First-principles data

1. NbPtCu₄ intermetallic (F-43m): r2SCAN meta-GGA unit-cell parameter a 6.759 Å, density 11.66 g/cm³, mean nearest-neighbor separation 2.525 Å, distance from platinum to the closest atom in its first coordination shell 2.802 Å, largest Pt–ligand distance in the first coordination shell 2.927 Å
2. Ir3Se2Te4 (C2/m): r2SCAN meta-GGA unit-cell parameter a 19.57 Å, b lattice parameter 3.941 Å, c 5.281 Å, density 10.16 g/cm³, mean nearest-neighbor separation 2.577 Å, β angle of the conventional unit cell 92.40 degrees
3. carbon disulphide (CS₂) (P4₂/mnm), under 2 GPa: r²SCAN+rVV10 unit-cell parameter a 4.871 Å, c 5.568 Å, density 1.914 g/cm³, mean nearest-neighbor separation 1.549 Å, distance from carbon to the closest atom in its first coordination shell 1.549 Å, largest C–ligand distance in the first coordination shell 1.549 Å [experiment: CS2 (Cmce) at ambient pressure: density 1.554 g/cm³]
4. BaBiSe2F (P4/nmm), +0.5% uniaxial strain along [110]: HSE06 hybrid DFT unit-cell parameter a 4.267 Å, c 14.95 Å, density 6.384 g/cm³, mean nearest-neighbor separation 2.705 Å, distance from fluorine to the closest atom in its first coordination shell 2.646 Å, largest F–ligand distance in the first coordination shell 2.646 Å
5. Sc3CoCu2 (P4/mmm): DFT (PBEsol) unit-cell parameter a 3.149 Å, c 9.627 Å, density 5.582 g/cm³, mean nearest-neighbor separation 2.731 Å
6. Ta₇Cu₆ intermetallic (R-3m), (0001) in-plane biaxial strain of +1.5%: r2SCAN meta-GGA unit-cell parameter a 5.035 Å, c 27.05 Å, density 13.82 g/cm³, mean nearest-neighbor separation 2.583 Å, distance from copper to the closest atom in its first coordination shell 2.469 Å, largest Cu–ligand distance in the first coordination shell 3.039 Å
7. gallium niobate (GaNbO₄) (C2/m), under uniaxial strain of -0.75% in the [100] direction: HSE06 hybrid DFT unit-cell parameter a 12.41 Å, b lattice parameter 3.790 Å, c 6.619 Å, density 5.076 g/cm³, mean nearest-neighbor separation 1.877 Å, distance from oxygen to the closest atom in its first coordination shell 1.783 Å [experiment: GaNbO4 (C2/m): a = 12.66, b = 3.792, c = 6.615 Å (diffraction, on the paper's own axes)]
8. BC₂V₆ (R-3): r2SCAN meta-GGA unit-cell parameter a 5.018 Å, c 13.60 Å, density 5.719 g/cm³, mean nearest-neighbor separation 2.033 Å, distance from boron to the closest atom in its first coordination shell 2.071 Å, largest B–ligand distance in the first coordination shell 2.071 Å
9. Cs₃Cl₂Br (P-6m2), under uniaxial strain of +1.6% in the [0001] direction: DFT (PBEsol) unit-cell parameter a 4.761 Å, c 13.06 Å, density 3.558 g/cm³, mean nearest-neighbor separation 3.488 Å, distance from bromine to the closest atom in its first coordination shell 3.575 Å, largest Br–ligand distance in the first coordination shell 3.575 Å
10. delta3-molybdenum mononitride, under 20 GPa: r2SCAN meta-GGA unit-cell parameter a 5.631 Å, c 5.583 Å, density 9.528 g/cm³, mean nearest-neighbor separation 2.118 Å, distance from molybdenum to the closest atom in its first coordination shell 2.105 Å, largest Mo–ligand distance in the first coordination shell 2.181 Å [experiment: MoN (hexagonal) at ambient pressure: density 9.18 g/cm³ (theoretical (full) density); MoN (hexagonal, N superlattice, P63mc) at ambient pressure: a = 5.725, c = 5.608 Å]
11. In7GaAs4Bi4 (Pm), +1% uniaxial strain along [010]: r2SCAN meta-GGA unit-cell parameter a 7.775 Å, b lattice parameter 4.549 Å, c 15.01 Å, density 6.388 g/cm³, mean nearest-neighbor separation 2.703 Å, distance from bismuth to the closest atom in its first coordination shell 2.729 Å
12. hafnium zirconium titanium selenide HfZrTiSe₆ (P312): HSE06+D3 unit-cell parameter a 6.382 Å, c 6.272 Å, density 5.941 g/cm³, mean nearest-neighbor separation 2.588 Å, distance from zirconium to the closest atom in its first coordination shell 2.670 Å, largest Zr–ligand distance in the first coordination shell 2.670 Å
13. Ag₂HgGeSe₄ (Pmn2₁): r2SCAN meta-GGA unit-cell parameter a 8.243 Å, b lattice parameter 7.372 Å, c 6.993 Å, density 6.290 g/cm³, mean nearest-neighbor separation 2.472 Å, distance from mercury to the closest atom in its first coordination shell 2.649 Å
14. Ru₉Ni intermetallic (P-6m2), (0001) in-plane biaxial strain of -1.2%: r2SCAN meta-GGA unit-cell parameter a 2.667 Å, c 21.23 Å, density 12.29 g/cm³, mean nearest-neighbor separation 2.613 Å, distance from nickel to the closest atom in its first coordination shell 2.565 Å, largest Ni–ligand distance in the first coordination shell 2.667 Å
15. ordered Cd₂Sn₀.₅Si₀.₅O₄ (P2/m), under 6 GPa: r2SCAN meta-GGA unit-cell parameter a 5.512 Å, b lattice parameter 3.040 Å, c 9.615 Å, density 7.468 g/cm³, mean nearest-neighbor separation 2.018 Å, distance from tin to the closest atom in its first coordination shell 2.042 Å
16. gamma-ZrH (P42/mmc), -0.8% biaxial strain in the (001) plane: r2SCAN meta-GGA unit-cell parameter a 3.227 Å, c 4.996 Å, density 5.890 g/cm³, mean nearest-neighbor separation 2.040 Å, distance from zirconium to the closest atom in its first coordination shell 2.040 Å, largest Zr–ligand distance in the first coordination shell 2.040 Å [experiment: unstrained ZrH (P42/mmc): a = 3.243, c = 4.948 Å (diffraction)]